DFT results

Crystal & Space group & System & Theory & Remark & Result & observed \\
\hline
PdTe2 & Pnma, no. 62 & Br_Te (site 2 of 2), 1 of 16 replaced & rev-vdW-DF2 & - & N(E) within ~0.4 eV of E_F 0.493 states/eV per atom & - \\
AuPd9Sn2 & P4/mmm, no. 123 & - & mTASK & - & N(E) within ~0.4 eV of E_F 0.697 states/eV per atom & - \\
AmO2 & Fm-3m, no. 225 & - & PBEsol+SOC & doubtful & N(E) within ~0.4 eV of E_F 0.919 states/eV per atom & - \\
Al3La2Zn2 & Cmcm, no. 63 & Y_La (12-fold site), with 25% yttrium & GGA-PBEsol & - & N(E) within ~0.4 eV of E_F 0.572 states/eV per atom & - \\
Si2Ti2V & P4/mbm, no. 127 & Ge_Si, 1 of 12 replaced & BLYP & - & N(E) within ~0.4 eV of E_F 0.665 states/eV per atom & - \\
MnCoGe & Pnma & - & LDA & - & N(E) within ~0.4 eV of E_F 0.564 states/eV per atom; spin polarisation near the Fermi level -28.07 %; largest local magnetic moment (spin contribution) 3.486 μB & ordered moment 3.54 μB (for Mn, 1.2 K, neutron powder diffraction) \\
Ba2Bi5Ga & I4mm, no. 107 & N_i^{×}, supercell size: 32 atoms & HSE06 & - & N(E) within ~0.4 eV of E_F 0.388 states/eV per atom & - \\
RhPt3Pd3 & R-3 & neutral Rh vacancy, 28-atom cell & GGA-PBEsol & - & N(E) within ~0.4 eV of E_F 1.525 states/eV per atom & - \\
AuBa2Sr6 & Fm-3m, no. 225 & Va_Sr^{×}, supercell size: 36 atoms & r²SCAN & - & N(E) within ~0.4 eV of E_F 1.142 states/eV per atom & - \\
GaNiPdTi & F-43m, no. 216 & - & GGA-PBEsol & - & N(E) within ~0.4 eV of E_F 0.753 states/eV per atom & - \\
LaTi2Zn9 & R-3m, no. 166 & - & GGA-PBEsol & - & N(E) within ~0.4 eV of E_F 0.591 states/eV per atom; spin polarisation near the Fermi level -10.87 %; G_VRH 57.23 GPa; isotropic Young's modulus in the Voigt–Reuss–Hill (VRH) scheme 144.2 GPa; elastic stiffness constant C11 173.5 GPa; elastic stiffness constant C12 62.24 GPa & - \\
PtTe2 & P-3m1, no. 164 & Sn_Te, with 2.78% tin & HISS & - & N(E) within ~0.4 eV of E_F 0.202 states/eV per atom & - \\
ZrCo4Au & F-43m & - & r²SCAN & - & N(E) within ~0.4 eV of E_F 0.992 states/eV per atom; spin polarisation near the Fermi level -55.74 %; largest local magnetic moment (spin contribution) 1.819 μB & - \\
PdSr2Zn5 & P21/m, no. 11 & - & r²SCAN & - & N(E) within ~0.4 eV of E_F 0.448 states/eV per atom & - \\
FeIr3 & Pm-3m & Mg substituting for Fe, 1 in 8 & HSE06 & - & N(E) within ~0.4 eV of E_F 0.690 states/eV per atom; spin polarisation near the Fermi level 3.66 %; largest local magnetic moment (spin contribution) 3.648 μB & - \\
C4HfZr4 & I4/m, no. 87 & Va_Zr^{×}, supercell size: 36 atoms & r2SCAN+SOC & - & N(E) within ~0.4 eV of E_F 0.280 states/eV per atom & - \\